Computed values

Cd$_5$S$_2$Se$_2$Te (space group No. 160); LDA; formation energy -0.45 eV/atom
Ga$_2$PSb (space group No. 122); r2SCAN; formation energy -0.34 eV/atom
Ta$_5$VPd$_4$ (space group No. 65); r2SCAN+SOC; formation energy -0.29 eV/atom
W$_3$SnS$_6$Se$_2$ (space group No. 156); HSE06+D3(BJ); formation energy -0.66 eV/atom
Mg2CdZn3S6 (space group P3m1); optB86b-vdW; formation energy -1.08 eV/atom
Pb3Se2Te (space group P21/m); optB86b-vdW (remark: doubtful: it includes the strain energy of another functional's geometry); formation energy -0.52 eV/atom
Ca$_2$NbO$_4$ (space group No. 139); PBEsol; formation energy -2.84 eV/atom
ZrPtGe$_2$ (space group No. 129); MACE-MPA-0 (machine-learned potential); formation energy -0.65 eV/atom
Ga$_3$AlAs$_2$Bi$_2$ (space group No. 25); PET-OMat-S (machine-learned potential); formation energy -0.10 eV/atom
In$_2$SbGaAlAs$_5$ (space group No. 8); LDA; formation energy -0.12 eV/atom
HfGeO4 (space group I41/amd); r2SCAN; formation energy -2.81 eV/atom
Rh4As4Te3S (space group Cm); HSE06; formation energy -0.69 eV/atom
TaWNi (space group No. 46); HSE06; formation energy -0.02 eV/atom
K$_2$TeBr$_4$ (space group No. 139); LDA; formation energy -1.37 eV/atom
TaRu$_5$Si$_4$ (space group No. 123); r2SCAN+SOC (remark: doubtful: it includes the strain energy of another functional's geometry); formation energy -0.62 eV/atom
Co3Ni5 (space group P2/m); LDA (remark: doubtful: it includes the strain energy of another functional's geometry); formation energy 0.02 eV/atom
ZnZr$_2$Ti (space group No. 123); OFR2; formation energy -0.12 eV/atom
Ba$_4$Ca$_4$GaSn$_3$ (space group No. 1); PBEsol; formation energy -0.44 eV/atom
Lu2S2O6ClF (space group Pm); PBEsol; formation energy -2.35 eV/atom
vanadium phosphide (space group No. 63); r2SCAN+rVV10; formation energy -0.70 eV/atom; vs expt.: VP (P63/mmc): formation enthalpy = -1.322 eV/atom (298 K)
Li$_4$TiSnN$_4$ (space group No. 12); MACE-MPA-0 (machine-learned potential); formation energy -0.65 eV/atom
RhCu (space group No. 141); SevenNet-l3i5 (machine-learned potential); formation energy 0.08 eV/atom
Pb4Zr3O10 (space group I4/mmm); WC; formation energy -2.30 eV/atom
AgHg$_2$GaTe$_4$ (space group No. 121); PET-OMat-S (machine-learned potential); formation energy -0.22 eV/atom
NbW$_4$MoC$_6$ (space group No. 187); HSE06 (remark: doubtful: it includes the strain energy of another functional's geometry); formation energy -0.20 eV/atom
TiAu2Al (space group P63/mmc); HSE06; formation energy -0.38 eV/atom
Y3Ag2In (space group P4/mmm); PBEsol; formation energy -0.42 eV/atom
W$_2$ZnO$_4$ (space group No. 227); AM05 (remark: doubtful: it includes the strain energy of another functional's geometry); formation energy -1.18 eV/atom
TaIrRuAl (space group R3m); N12; formation energy -0.65 eV/atom
Li$_2$MgSnSe$_2$Te$_2$ (space group No. 5); r2SCAN; formation energy -0.94 eV/atom
gallium(III) phosphide (space group No. 205); optB88-vdW (remark: doubtful: it includes the strain energy of another functional's geometry); formation energy -0.27 eV/atom; vs expt.: GaP (F-43m): formation enthalpy = -103.2 kJ/mol (298 K, tin solution calorimetry)
Sc$_4$Si$_3$GeO$_{14}$ (space group No. 6); r2SCAN; formation energy -3.21 eV/atom